Computed values

Al₂NiCo₂ in No. 139, double counting: fixed, kelvin: 600 / PBEsol+DMFT at 600 K with a fixed double counting, paramagnetic / PM-state E_gap (DMFT) 0.0 eV / ratio of the DMFT effective mass to the band mass 2.5 / coefficient of the T-linear electronic heat capacity per formula unit in DMFT 52.5 mJ/(mol K²) / DMFT long-time local moment along one axis in the paramagnetic state, maximum over sites 0.7 μ_B / highest DMFT-calculated instantaneous local moment along the quantization axis 1.53 μ_B
Mn₇Ti₆H₂ in No. 5, double counting: fixed, kelvin: 600 / PBEsol+DMFT at 600 K with a fixed double counting, paramagnetic / PM-state E_gap (DMFT) 0.0 eV / ratio of the DMFT effective mass to the band mass 1.8 / coefficient of the T-linear electronic heat capacity per formula unit in DMFT 75.3 mJ/(mol K²) / DMFT long-time local moment along one axis in the paramagnetic state, maximum over sites 1.0 μ_B / highest DMFT-calculated instantaneous local moment along the quantization axis 2.37 μ_B
TiAl3-type Pd₃V, double counting: fixed, kelvin: 600 / PBEsol+DMFT at 600 K with a fixed double counting, paramagnetic / PM-state E_gap (DMFT) 0.0 eV / ratio of the DMFT effective mass to the band mass 1.7 / coefficient of the T-linear electronic heat capacity per formula unit in DMFT 14.3 mJ/(mol K²) / DMFT long-time local moment along one axis in the paramagnetic state, maximum over sites 0.9 μ_B / highest DMFT-calculated instantaneous local moment along the quantization axis 2.15 μ_B
MnFeO₄H₂ in No. 43, double counting: following, kelvin: 600 / PBEsol+DMFT at 600 K, paramagnetic / PM-state E_gap (DMFT) 1.7 eV / DMFT long-time local moment along one axis in the paramagnetic state, maximum over sites 4.7 μ_B / highest DMFT-calculated instantaneous local moment along the quantization axis 4.75 μ_B
Ti₂NaKO₄ in No. 166, double counting: following, kelvin: 600 / PBEsol+DMFT at 600 K, paramagnetic / PM-state E_gap (DMFT) 0.0 eV / ratio of the DMFT effective mass to the band mass 1.9 / coefficient of the T-linear electronic heat capacity per formula unit in DMFT 24.3 mJ/(mol K²) / DMFT long-time local moment along one axis in the paramagnetic state, maximum over sites 0.5 μ_B / highest DMFT-calculated instantaneous local moment along the quantization axis 1.35 μ_B
B-phase VO₂, double counting: fixed, kelvin: 600 / PBEsol+DMFT at 600 K with a fixed double counting, paramagnetic / PM-state E_gap (DMFT) 0.0 eV / ratio of the DMFT effective mass to the band mass 3.6 / coefficient of the T-linear electronic heat capacity per formula unit in DMFT 31.9 mJ/(mol K²) / DMFT long-time local moment along one axis in the paramagnetic state, maximum over sites 1.1 μ_B / highest DMFT-calculated instantaneous local moment along the quantization axis 1.75 μ_B; vs expt.: VO2 (C2/m): band gap = 0.6 eV (give or take 0.1, in a phase that strain holds, at an unstated temperature, by infrared spectroscopy and ellipsometry, on a twinned crystal)
GaNi₄La in No. 65, double counting: fixed, kelvin: 600 / PBEsol+DMFT at 600 K with a fixed double counting, paramagnetic / PM-state E_gap (DMFT) 0.0 eV / ratio of the DMFT effective mass to the band mass 1.3 / coefficient of the T-linear electronic heat capacity per formula unit in DMFT 6.3 mJ/(mol K²) / DMFT long-time local moment along one axis in the paramagnetic state, maximum over sites 0.1 μ_B / highest DMFT-calculated instantaneous local moment along the quantization axis 1.01 μ_B
MnLiAs in No. 70, double counting: following, kelvin: 600 / PBEsol+DMFT at 600 K, paramagnetic / PM-state E_gap (DMFT) 1.3 eV / DMFT long-time local moment along one axis in the paramagnetic state, maximum over sites 4.6 μ_B / highest DMFT-calculated instantaneous local moment along the quantization axis 4.67 μ_B
Ni₂CsTe₂ in No. 139, double counting: fixed, kelvin: 600 / PBEsol+DMFT at 600 K with a fixed double counting, paramagnetic / PM-state E_gap (DMFT) 0.0 eV / ratio of the DMFT effective mass to the band mass 1.8 / coefficient of the T-linear electronic heat capacity per formula unit in DMFT 24.0 mJ/(mol K²) / DMFT long-time local moment along one axis in the paramagnetic state, maximum over sites 0.3 μ_B / highest DMFT-calculated instantaneous local moment along the quantization axis 1.02 μ_B
Ca2VO4 in Cmce, double counting: following, kelvin: 600 / PBEsol+DMFT at 600 K, paramagnetic / PM-state E_gap (DMFT) 0.0 eV / ratio of the DMFT effective mass to the band mass 2.4 / coefficient of the T-linear electronic heat capacity per formula unit in DMFT 32.5 mJ/(mol K²) / DMFT long-time local moment along one axis in the paramagnetic state, maximum over sites 0.7 μ_B / highest DMFT-calculated instantaneous local moment along the quantization axis 1.57 μ_B
Fe₉Ti₃Si₄ in No. 221, double counting: fixed, kelvin: 600 / PBEsol+DMFT at 600 K with a fixed double counting, paramagnetic / PM-state E_gap (DMFT) 0.0 eV / DMFT long-time local moment along one axis in the paramagnetic state, maximum over sites 2.4 μ_B / highest DMFT-calculated instantaneous local moment along the quantization axis 2.61 μ_B
Pt₂CoSe₄ in No. 227, double counting: fixed, kelvin: 600 / PBEsol+DMFT at 600 K with a fixed double counting, paramagnetic / PM-state E_gap (DMFT) 0.0 eV / ratio of the DMFT effective mass to the band mass 1.8 / coefficient of the T-linear electronic heat capacity per formula unit in DMFT 18.0 mJ/(mol K²) / DMFT long-time local moment along one axis in the paramagnetic state, maximum over sites 0.8 μ_B / highest DMFT-calculated instantaneous local moment along the quantization axis 1.63 μ_B
Mn₂O₃ in No. 204, double counting: following, kelvin: 600 / PBEsol+DMFT at 600 K, paramagnetic / PM-state E_gap (DMFT) 0.0 eV / DMFT long-time local moment along one axis in the paramagnetic state, maximum over sites 4.9 μ_B / highest DMFT-calculated instantaneous local moment along the quantization axis 4.92 μ_B; vs expt.: Mn2O3 (ζ, perovskite, P-1): band gap = 0.45 eV (direct)
Ni₂CrH₂ in No. 12, double counting: fixed, kelvin: 600 / PBEsol+DMFT at 600 K with a fixed double counting, paramagnetic / PM-state E_gap (DMFT) 0.0 eV / ratio of the DMFT effective mass to the band mass 3.1 / coefficient of the T-linear electronic heat capacity per formula unit in DMFT 32.3 mJ/(mol K²) / DMFT long-time local moment along one axis in the paramagnetic state, maximum over sites 2.2 μ_B / highest DMFT-calculated instantaneous local moment along the quantization axis 2.90 μ_B
Fe₄BN₄ in No. 82, double counting: fixed, kelvin: 600 / PBEsol+DMFT at 600 K with a fixed double counting, paramagnetic / PM-state E_gap (DMFT) 0.0 eV / ratio of the DMFT effective mass to the band mass 2.9 / coefficient of the T-linear electronic heat capacity per formula unit in DMFT 99.6 mJ/(mol K²) / DMFT long-time local moment along one axis in the paramagnetic state, maximum over sites 1.4 μ_B / highest DMFT-calculated instantaneous local moment along the quantization axis 2.31 μ_B
TiFeSiO₅ in No. 15, double counting: following, kelvin: 600 / PBEsol+DMFT at 600 K, paramagnetic / PM-state E_gap (DMFT) 1.4 eV / DMFT long-time local moment along one axis in the paramagnetic state, maximum over sites 3.9 μ_B / highest DMFT-calculated instantaneous local moment along the quantization axis 3.94 μ_B
AlCo₄Fe₂Si in No. 123, double counting: fixed, kelvin: 600 / PBEsol+DMFT at 600 K with a fixed double counting, paramagnetic / PM-state E_gap (DMFT) 0.0 eV / DMFT long-time local moment along one axis in the paramagnetic state, maximum over sites 2.5 μ_B / highest DMFT-calculated instantaneous local moment along the quantization axis 2.75 μ_B
Ni₉H in No. 139, double counting: fixed, kelvin: 600 / PBEsol+DMFT at 600 K with a fixed double counting, paramagnetic / PM-state E_gap (DMFT) 0.0 eV / ratio of the DMFT effective mass to the band mass 2.2 / coefficient of the T-linear electronic heat capacity per formula unit in DMFT 185.4 mJ/(mol K²) / DMFT long-time local moment along one axis in the paramagnetic state, maximum over sites 0.3 μ_B / highest DMFT-calculated instantaneous local moment along the quantization axis 1.04 μ_B
SnCoY in No. 62, double counting: fixed, kelvin: 600 / PBEsol+DMFT at 600 K with a fixed double counting, paramagnetic / PM-state E_gap (DMFT) 0.0 eV / ratio of the DMFT effective mass to the band mass 1.5 / coefficient of the T-linear electronic heat capacity per formula unit in DMFT 9.8 mJ/(mol K²) / DMFT long-time local moment along one axis in the paramagnetic state, maximum over sites 0.4 μ_B / highest DMFT-calculated instantaneous local moment along the quantization axis 1.50 μ_B
NiVP in No. 189, double counting: fixed, kelvin: 600 / PBEsol+DMFT at 600 K with a fixed double counting, paramagnetic / PM-state E_gap (DMFT) 0.0 eV / ratio of the DMFT effective mass to the band mass 1.5 / coefficient of the T-linear electronic heat capacity per formula unit in DMFT 10.7 mJ/(mol K²) / DMFT long-time local moment along one axis in the paramagnetic state, maximum over sites 0.6 μ_B / highest DMFT-calculated instantaneous local moment along the quantization axis 1.98 μ_B
FeYCa₈ in No. 164, double counting: fixed, kelvin: 600 / PBEsol+DMFT at 600 K with a fixed double counting, paramagnetic / PM-state E_gap (DMFT) 0.0 eV / ratio of the DMFT effective mass to the band mass 1.2 / coefficient of the T-linear electronic heat capacity per formula unit in DMFT 43.9 mJ/(mol K²) / DMFT long-time local moment along one axis in the paramagnetic state, maximum over sites 0.8 μ_B / highest DMFT-calculated instantaneous local moment along the quantization axis 1.91 μ_B
NiLi₂N in No. 191, double counting: fixed, kelvin: 600 / PBEsol+DMFT at 600 K with a fixed double counting, paramagnetic / PM-state E_gap (DMFT) 0.0 eV / ratio of the DMFT effective mass to the band mass 1.9 / coefficient of the T-linear electronic heat capacity per formula unit in DMFT 6.4 mJ/(mol K²) / DMFT long-time local moment along one axis in the paramagnetic state, maximum over sites 0.3 μ_B / highest DMFT-calculated instantaneous local moment along the quantization axis 1.10 μ_B
CrCO₃ in No. 12, u: 7.3, double counting: following, kelvin: 600 / PBEsol+DMFT at 600 K with U = 7.3 eV, paramagnetic / PM-state E_gap (DMFT) 3.9 eV / DMFT long-time local moment along one axis in the paramagnetic state, maximum over sites 3.9 μ_B / highest DMFT-calculated instantaneous local moment along the quantization axis 3.98 μ_B
perovskite RhCaO₃, double counting: following, kelvin: 600 / PBEsol+DMFT at 600 K, paramagnetic / PM-state E_gap (DMFT) 0.0 eV / ratio of the DMFT effective mass to the band mass 1.6 / coefficient of the T-linear electronic heat capacity per formula unit in DMFT 28.3 mJ/(mol K²) / DMFT long-time local moment along one axis in the paramagnetic state, maximum over sites 0.5 μ_B / highest DMFT-calculated instantaneous local moment along the quantization axis 1.41 μ_B